Calculated properties

| crystal | symmetry | system | method | remark | ω_max(Γ) [cm⁻¹] | measured |
|---|---|---|---|---|---|---|
| YRhIn2 | Cmcm | (100) in-plane biaxial strain of +1.6%, no out-of-plane cell relaxation | hybrid DFT (HSE06) | without LO-TO splitting | 167 | - |
| ordered Sn0.125Ge0.75Si0.125 | I-4 | (001) in-plane biaxial strain of +3%, no out-of-plane cell relaxation | DFT (r2SCAN) | without LO-TO splitting | 345 | - |
| Hf2CSn MAX phase | - | - | DFT-PBEsol | without LO-TO splitting | 598 | - |
| SnGeO3 | R-3 | - | DFT (LDA) | without LO-TO splitting | 703 | - |
| In3Al2P4Bi | R3m | - | DFT-PBEsol | without LO-TO splitting | 424 | - |
| K2LiAs | R3m | - | PET-OMat-S (machine-learned potential) | doubtful: it relaxed to a cell whose proportions differ from the given one's by over 8%; without LO-TO splitting | 271 | - |
| In3PAsSb | P3m1 | - | DFT-PBEsol | without LO-TO splitting | 295 | - |
| Ca2AuO2Br | R-3m | (0001) biaxial strain, ε = -4.5% | DFT-PBEsol | without LO-TO splitting | 610 | - |
| Au2AgAl | Immm | - | DFT-PBEsol | without LO-TO splitting | 235 | - |
| KCoO2 | P4/nmm | - | B3LYP | not the ground state; without LO-TO splitting | 783 | - |
| MgHg2ZnSe4 | R3m | - | DFT-PBEsol | without LO-TO splitting | 289 | - |
| cubic BAs | F-43m | [001] axis strained uniaxially by -1% | DFT-PBEsol | without LO-TO splitting | 697 | unstrained BAs (zinc blende, F-43m): highest zone-centre phonon 698 cm⁻¹ (single crystal, 294 K, Raman spectroscopy) |
| Ba2Hg3Ga | Pmm2 | - | PET-OMat-S (machine-learned potential) | doubtful: it relaxed to a cell whose proportions differ from the given one's by over 8%; without LO-TO splitting | 130 | - |
| TiNiCuIn | F-43m | - | DFT (r2SCAN) | without LO-TO splitting | 227 | - |
| Ga3BP4 | R3m | [0001] axis strained uniaxially by -2% | DFT (r2SCAN) | without LO-TO splitting | 746 | - |
| Sr3InO | Pm-3m | - | DFT-PBEsol | without LO-TO splitting | 220 | - |
| IrRh4Al5 | P4/m | - | MACE-MPA-0 (machine-learned potential) | without LO-TO splitting | 351 | - |
| Pd2Si | P-62m | - | DFT-PBEsol | without LO-TO splitting | 366 | - |
| wurtzite GaAs | P63mc | +4.5% shear strain between [0001] and [11-20] | bond-order (force field) | without LO-TO splitting | 309 | GaAs (P63mc): highest zone-centre phonon 267 cm⁻¹ (nanostructure, Raman scattering at room temperature) |
| Ba3Ti2S7 | I4/mmm | at 1 GPa | PET-OMAD-S (machine-learned potential) | without LO-TO splitting | 338 | - |
| GaAlNP | P3m1 | uniaxial [11-20] strain of -2.25%, laterally clamped | DFT (r2SCAN) | without LO-TO splitting | 743 | - |
| In3AlSb2As2 | R3m | - | MACE-MPA-0 (machine-learned potential) | without LO-TO splitting | 307 | - |
| CsNiH | Cmcm | on the lattice of FrNiH | DFT (r2SCAN) | without LO-TO splitting | 1477 | - |
| Cu5As | Cmmm | - | DFT (r2SCAN) | without LO-TO splitting | 220 | - |